Simulation summary

formula; symmetry; theory; result; experiment
Mn4Co8Ga3Al; R-3m; r2SCAN; "spontaneous magnetization 0.00 T; spin polarization at the Fermi level 5 %"; -
cubic Cu₆FeO₈; Fm3̄m; r2SCAN+U; spontaneous magnetization 0.25 T; -
monoclinic KNp(AsO₄)₂; C2/m; r2SCAN+U; spontaneous magnetization 0.11 T; -
Ti12GaSn3; Pmmm; r2SCAN; "spontaneous magnetization 0.12 T; spin polarization at the Fermi level 21 %"; -
monoclinic C₁₈H₃₀Ni₂O₂₄Zn; C2; r2SCAN+U+rVV10; spontaneous magnetization 0.071 T; -
monoclinic CsAgIrF₆; C2; r2SCAN; spontaneous magnetization 0.061 T; -
Ra2Cu3O4Br2; I4/mmm; r2SCAN; "spontaneous magnetization 0.042 T; spin polarization at the Fermi level 51 %"; -
monoclinic CuMnTeO₆; Pc; r2SCAN+U; spontaneous magnetization 0.25 T; -
orthorhombic cesium tetrachlorocuprate(II) (Cs₂CuCl₄); Pnma; r2SCAN+U+rVV10; spontaneous magnetization 0.026 T; Cs2CuCl4 (tetragonal layered, I4/mmm): saturation moment per atom 0.1557 μB (in the basal plane, 2 K, SQUID magnetization)
monoclinic Ca₃Mn₂WO₉; P2₁/c; r2SCAN+U; spontaneous magnetization 0.54 T; -
LiMn2ZrSe6; P-3m1; r2SCAN+rVV10; "spontaneous magnetization 0.38 T; spin polarization at the Fermi level 100 %"; -
triclinic Cs₂RhNp₂Se₆; P1̄; r2SCAN+rVV10; "spontaneous magnetization 0.23 T; spin polarization at the Fermi level 100 %"; -
orthorhombic La₂Zn₃; Cmcm; r2SCAN; "spontaneous magnetization 0.039 T; spin polarization at the Fermi level 12 %"; -
monoclinic NaNpSn₂I₈; P2/m; r2SCAN+U; spontaneous magnetization 0.090 T; -
monoclinic Cu₂SbBr₆; C2/m; r2SCAN+rVV10; "spontaneous magnetization 0.044 T; spin polarization at the Fermi level -98 %"; -
rhombohedral Nb₃P₆TeO₂₄; R3; r2SCAN; spontaneous magnetization 0.024 T; -
tetragonal BaYCo₄P₄; P4/mmm; r2SCAN; "spontaneous magnetization 0.22 T; spin polarization at the Fermi level -9 %"; -
tetragonal La₈Ge₅Te; I4̄; r2SCAN; "spontaneous magnetization 0.042 T; spin polarization at the Fermi level 31 %"; -
monoclinic Rb₃Na₂US₆; C2/m; r2SCAN+rVV10; "spontaneous magnetization 0.035 T; spin polarization at the Fermi level -99 %"; -
triclinic K₂CuPu₃O₁₂; P1̄; r2SCAN+U; spontaneous magnetization 0.21 T; -
tetragonal Ru₂ZnGe; P4/mmm; r2SCAN; "spontaneous magnetization 0.14 T; spin polarization at the Fermi level -46 %"; -
monoclinic Yb₂CuWO₆; C2/m; r2SCAN+U; "spontaneous magnetization 0.094 T; spin polarization at the Fermi level -100 %"; -
rhombohedral Nb₂MoTe₄Se₂; R3m; r2SCAN+rVV10; "spontaneous magnetization 0.001 T; spin polarization at the Fermi level 0.0 %"; -
monoclinic PbMn₅Cl₁₂; C2/m; r2SCAN+U+rVV10; spontaneous magnetization 0.13 T; -